Computed values

| Formula | Symmetry | Case | Method | Remark | Result | measured |
|---|---|---|---|---|---|---|
| Ag2I4Mn | P-42m, No. 111 | - | r²SCAN+D3(BJ) | - | highest spin moment of any atom 4.520 μ_B | - |
| 3C-SiC | F-43m | Li substituting for Si, 1 in 27 | DFT (r2SCAN) | - | highest spin moment of any atom 0.372 μ_B | - |
| ferric arsenate (FeAsO4) | C2, No. 5 | - | DFT (r2SCAN) | - | highest spin moment of any atom 3.893 μ_B | FeAsO4 (P21/c): ordered moment = 4.01 μB (for Fe, 4.2 K, time-of-flight neutron powder diffraction) |
| FeGaMn2(110) slab | Fm-3m, No. 225 | thickness t = 6.1 Å | hybrid DFT (HSE06) | - | highest spin moment of any atom 3.883 μ_B | - |
| elpasolite-type F6FeK2Li | - | - | DFT (LDA) | - | highest spin moment of any atom 4.122 μ_B | - |
| FeO8RbS2 | P-3, No. 147 | Va_S^{×}, simulation box of 36 atoms | DFT (r2SCAN) | not the ground state | highest spin moment of any atom 4.087 μ_B | - |
| Ba2FeTaO6 | Fm-3m | - | DFT (r2SCAN) | not the ground state | highest spin moment of any atom 4.092 μ_B | - |
| BiCl6CoTl(11-20) slab | P312, No. 149 | thickness t = 6.7 Å | hybrid DFT (HSE06) | - | highest spin moment of any atom 2.644 μ_B | - |
| Bi2NaO6Ru(001) slab | P21/c, No. 14 | thickness t = 12.0 Å | HISS | not the ground state | highest spin moment of any atom 1.921 μ_B | - |
| S2Se4Sn2V | Cm, No. 8 | freestanding sheet, 1 layer thick | HSE06+D3(BJ) | - | highest spin moment of any atom 1.338 μ_B | - |
| trirutile nickel tantalate | - | - | PBEsol+SOC | - | highest spin moment of any atom 1.542 μ_B; max. abs. orbital moment on a single atom 0.151 μ_B | ordered moment = 1.93 μB (tri-rutile, for Ni, 2 K, neutron powder diffraction) |
| CoCu4S7Si2 | C2, No. 5 | - | hybrid DFT (HSE06) | not the ground state | highest spin moment of any atom 2.560 μ_B | - |
| Cu2Si2U(100) slab | I4/mmm, No. 139 | thickness t = 3.9 Å | DFT (PBEsol) | doubtful: the result may have an error that comes from the set-up or the analysis | highest spin moment of any atom 2.242 μ_B | - |
| O4SbV(001) slab | P21/c, No. 14 | thickness t = 5.2 Å | WC | not the ground state | highest spin moment of any atom 0.000 μ_B | - |
| O4TiV | Imm2, No. 44 | - | DFT (r2SCAN) | - | highest spin moment of any atom 0.881 μ_B | - |
| CaCoO2 | Cmmm | - | r²SCAN+rVV10 | - | highest spin moment of any atom 2.617 μ_B | - |
| CuO3S | C2/m, No. 12 | - | r²SCAN+D3(BJ) | - | highest spin moment of any atom 0.580 μ_B | - |
| BeCrLa3S7 | P63, No. 173 | - | DFT (LDA) | not the ground state | highest spin moment of any atom 2.631 μ_B | - |
| B1 plutonium monotelluride(110) slab | - | thickness t = 8.7 Å | HSEsol | - | highest spin moment of any atom 5.523 μ_B | - |
| LiFeAl2O6 | C2/m | (010) surface, 12.6 Å film | r²SCAN+rVV10 | not the ground state | highest spin moment of any atom 2.544 μ_B | - |
| MnSb2O6 | P-31m | (11-20) surface, 5.2 Å film | HSE12s | doubtful: the cell's symmetry or starting geometry may have kept it from a lower structure | highest spin moment of any atom 2.971 μ_B | - |
| Sr3Fe2SnO9 | P-3m1 | - | PBEsol+SOC | - | highest spin moment of any atom 3.034 μ_B; max. abs. orbital moment on a single atom 0.015 μ_B | - |
| scheelite hafnium germanate | - | Ru_Hf, 12.5% Ru-doped | DSH | doubtful: differences from other cells or methods may come from unequal k-meshes, smearings or other settings | highest spin moment of any atom 1.478 μ_B | - |
| melilite-type CoK2O7V2 | - | - | LDA+U | - | highest spin moment of any atom 2.613 μ_B | - |